First-principles data

Crystal  Space group  Functional  Result  lab value
Ge2 Pr1 Rh2  I4/mmm, tetragonal  r²SCAN  nearest-neighbour bond length d(Rh–Ge) 2.46 Å; nearest-neighbour bond length d(Pr–Ge) 3.23 Å  -
chromium tetraboride  Immm, orthorhombic  r²SCAN  average volume per atom 7.4 Å3/atom  volume 7.48 Å³/atom (293 K, diffraction)
Ce1 Ge1 Rh1  Pnma, orthorhombic  r²SCAN  Ce 5d electron count per atom (filled states) 2.3; cerium 5d band centre (filled states only, Fermi level at zero) -2.55 eV; Ce 4f electron count per atom (filled states) 1.1; cerium 4f band centre (filled states only, Fermi level at zero) -0.51 eV; Rh 4d electron count per atom (filled states) 8.3; rhodium 4d band centre (filled states only, Fermi level at zero) -2.87 eV  -
F5 Ga1 Rb2  P4/mmm, tetragonal  r2SCAN shifted to the HSE06 gap  threshold energy for direct absorption of 1 per micrometer 8.36 eV; calculated absorption onset relative to the band gap 0.41 eV; threshold energy for direct absorption of 10 per micrometer 9.15 eV; direct-transition absorption coefficient α(589 nm) 0.00 per μm; ideal solar cell efficiency for a 0.5 μm thick absorber with direct absorption only 0.0 %  -